Compound & Symmetry & System & Theory & Remark & Highest phonon wavenumber at q = 0 (without LO–TO splitting) [cm⁻¹] & observed \\
\hline
K3HF2 & Immm & - & r2SCAN+D3(BJ)-ATM & without LO-TO splitting & 706 & - \\
Co2CuAl3 & Cmmm, #65 & - & PBEsol & without LO-TO splitting & 359 & - \\
Ca2In2S5 & P-3m1, #164 & - & PET-MAD-S 1.6+D3(BJ) (machine-learned potential) & without LO-TO splitting & 405 & - \\
CuAl2-type RhZr2 & - & - & HISS & without LO-TO splitting & 214 & - \\
V5Cr & P4/mmm, #123 & - & HISS & without LO-TO splitting & 296 & - \\
Mn2CoGa & F-43m & +2.4% biaxial strain in the (111) plane & HSE06 & doubtful; without LO-TO splitting & 240 & - \\
MgScS2 & R-3m, #166 & - & PBEsol & without LO-TO splitting & 309 & - \\
VCr2 & Fd-3m, #227 & - & r²SCAN & without LO-TO splitting & 465 & - \\
Ti3W5 & Im-3m, #229 & - & vdW-DF2 & without LO-TO splitting & 261 & - \\
BiNbO4 & I41/a, #88 & - & SevenNet-0 (machine-learned potential) & without LO-TO splitting & 736 & BiNbO4 (Pnna): highest zone-centre phonon 894 cm⁻¹ (powder, Raman scattering at room temperature) \\
Mg3N2 & P63/mmc, #194 & +1% (0001) biaxial strain & r²SCAN & without LO-TO splitting & 706 & - \\
YNi & Cmcm, #63 & - & PBEsol & without LO-TO splitting & 187 & - \\
CuTlSe2 & P-4m2, #115 & - & r²SCAN & without LO-TO splitting & 176 & - \\
ordered Ga0.4Al0.6N & R3m, #160 & - & r²SCAN & without LO-TO splitting & 841 & - \\
Cu3Au-type TiPt3 & - & under 4 GPa pressure & r²SCAN & without LO-TO splitting & 180 & - \\
CdNbPt2 & P4/mmm & - & LDA & without LO-TO splitting & 236 & - \\
NaLi2AgI4 & I-42m, #121 & - & r²SCAN & without LO-TO splitting & 277 & - \\
GaAl2PAs2 & I-4m2, #119 & -1% [001] uniaxial strain & r²SCAN & without LO-TO splitting & 422 & - \\
Ir4Ni2AlIn5 & I4/mmm & - & HSE06 & without LO-TO splitting & 279 & - \\
CdThF6 & Fm-3m, #225 & same cell size and shape as CaThF6 & HSE06 & without LO-TO splitting & 569 & - \\
ordered Cd0.5Zn0.5Se0.5Te0.5 & I212121, #24 & under 6 GPa pressure & HSE06 & without LO-TO splitting & 235 & - \\
CdO & I4/m, #87 & - & PBEsol+D3 & without LO-TO splitting & 556 & CdO (rocksalt, Fm-3m): highest zone-centre phonon 262 cm⁻¹ (infrared measurements) \\
cubic perovskite SrFeO3 & Pm-3m & - & HSE06 & without LO-TO splitting & 533 & highest zone-centre phonon 559 cm⁻¹ (cubic perovskite, 300 K, far-infrared ellipsometry) \\
ordered Rb0.5K1.5ZnAsH & Pm, #6 & -1.2% [001] uniaxial strain & r²SCAN & without LO-TO splitting & 1306 & - \\